First-principles data

formula; space group; theory; result; expt.
C15 TmPt₂; -; r2SCANh; lattice constant a 7.564 Å; a = 7.556 Å (MgCu2 type (C15))
fcc Ca; -; r2SCAN+D4; lattice constant a 5.547 Å; a = 5.58 Å
Na₂ZnGe₂Se₆; #140; AM05; "lattice constant a 7.895 Å; c lattice constant 18.784 Å"; a = 7.757, c = 18.734 Å (293 K, diffraction)
K₂CuIn₃Se₆ (potassium copper indium selenide); #15; r2SCAN0; "lattice constant a 11.527 Å; b 11.534 Å; c lattice constant 21.311 Å; interaxial angle β 97.81 degrees"; -
K₂Hg(CN)₄; #227; MS2; lattice constant a 12.866 Å; a = 12.76 Å (spinel)
FeSi-type CrSi; -; LAK; lattice constant a 4.670 Å; a = 4.607 Å
B33 ZrNi; #63; PBE0; "lattice constant a 3.226 Å; b 10.053 Å; c lattice constant 4.054 Å"; a = 3.262, b = 9.972, c = 4.103 Å (orthorhombic Cmcm, 300 K, powder XRD, on the paper's own axes)
intermetallic GdPt; #62; GGA-PBE; "lattice constant a 7.179 Å; b 4.531 Å; c lattice constant 5.653 Å"; a = 7.088, b = 4.499, c = 5.591 Å (polycrystal, diffraction, on the paper's own axes)
monoclinic WO₂; -; rev-vdW-DF2; "lattice constant a 5.586 Å; b 4.924 Å; c lattice constant 5.683 Å; interaxial angle β 120.63 degrees"; a = 5.575, b = 4.9, c = 5.663 Å (polycrystal, powder X-ray diffraction, on the paper's own axes)
CdI2-type TiCl₂; -; revPBE+D3; "lattice constant a 3.332 Å; c lattice constant 6.008 Å"; a = 3.561, c = 5.875 Å
cotunnite-type SnCl₂; #62; rev-vdW-DF2; "lattice constant a 7.743 Å; b 4.380 Å; c lattice constant 9.236 Å"; a = 7.793, b = 4.43, c = 9.207 Å (diffraction, on the paper's own axes)
L10 TiAl; -; HSEsol; "lattice constant a 2.790 Å; c lattice constant 4.087 Å"; TiAl (tetragonal P4/mmm): a = 2.831, c = 4.067 Å (phase in multiphase Ta-doped Ti-Al alloy, XRD Rietveld refinement)
NdPO₄; #14; BEEF-vdW; "lattice constant a 6.473 Å; b 7.058 Å; c lattice constant 8.229 Å; interaxial angle β 125.90 degrees"; b = 6.95 Å (diffraction, on the paper's own axes)
beta-MnS; #216; RPBE; lattice constant a 5.578 Å; a = 5.611 Å (sphalerite, 298 K, X-ray diffraction)
LiGaO2; Pna21; HSE; "lattice constant a 5.406 Å; b 6.359 Å; c lattice constant 5.017 Å"; a = 5.406, b = 6.38, c = 5.013 Å (beta, orthorhombic, Pna2_1 setting, X-ray powder diffraction, on the paper's own axes)
Tl₃CuNb₂Se₁₂ (thallium copper niobium selenide); #14; optB86b-vdW; "lattice constant a 9.568 Å; b 13.262 Å; c lattice constant 16.934 Å; interaxial angle β 117.86 degrees"; -